- GaAlO3 [R3c]: evGW0 from r²SCAN smallest direct gap from eigenvalue self-consistent GW0 7.28 eV; vs observed: GaAlO3 (alloy, R-3c): band gap 6.45 eV (film, XPS energy-loss onset)
- K2TeO4 [Pbcn]: DFT-r2SCAN calculated band-gap energy 2.92 eV
- cadmium hydroxychloride [R3m]: DFT-HSE06 calculated direct band gap 4.16 eV
- Pd₄ThCsSi₂P₂ [P4/mmm]: DFT-r2SCAN magnetic moment per atom 0.00 μB per atom
- Ni3MnO4 [I4/mmm]: r²SCANh calculated band-gap energy 2.17 eV
- Al₃ScO₆ [R3]: DFT-HSE06 calculated band-gap energy 7.15 eV
- AgNdLi₂OTeS [Pmmn]: r²SCAN+rVV10 mean atomic volume 19.1 Å³/atom
- OsIrSbTeSeS [P2₁]: DFT-HSE06 calculated direct band gap 1.54 eV, calculated E_gap with SO coupling 0.88 eV